Benchmark for YbPd2Ge2 (I4/mmm)

### Band gap
| source | value | notes |
|---|---|---|
| r2SCAN | 0.00 eV | calculated |
| expt. | 0 eV | a metal, no gap |